Simulation summary

TaMoN in P4/nmm, -1.6% uniaxial strain along [100] | PET-MAD-S 1.6 (machine-learned potential) | average volume per atom: 12 Å3/atom [measured: unstrained TaMoN (P4/nmm): volume = 12.34 Å³/atom (diffraction)]
Pt, pressurized to 16 GPa | GFN1-xTB (tight binding) | average volume per atom: 16 Å3/atom [measured: Pt (Fm-3m) at ambient pressure: volume = 15.08 Å³/atom (diffraction)]
ordered In₀.₅Ga₀.₅P₀.₅As₀.₅ in P3m1 | optB88-vdW | average volume per atom: 25 Å3/atom
HfSi₃O₈ in C2/m | CHGNet 0.3.0 (machine-learned potential) | average volume per atom: 9 Å3/atom
CaSeO4 in P6222 | MACE-MPA-0 (machine-learned potential) | average volume per atom: 17 Å3/atom
intermetallic SrCd in Pm3̄m | MACE-MPA-0 (machine-learned potential) | average volume per atom: 34 Å3/atom [measured: volume = 32.07 Å³/atom (diffraction)]
TaNbN2 in P-6m2, +2% biaxial strain in the (11-20) plane | PET-MAD-S 1.6 (machine-learned potential) | average volume per atom: 11 Å3/atom
scandium aluminum nitride (Sc₅AlN₆) in C2/m | DFT-PBE | average volume per atom: 11 Å3/atom
TaMo3N4 in P2/m | DFT-PBEsol | average volume per atom: 10 Å3/atom
SnGe3S4 in Pm, -1% uniaxial strain along [100] | optB88-vdW | average volume per atom: 23 Å3/atom
LaRu2BiO6 in R32 | PET-OMat-S (machine-learned potential) | average volume per atom: 12 Å3/atom
NbSiC₂ in P3m1 | DFT-PBEsol | average volume per atom: 12 Å3/atom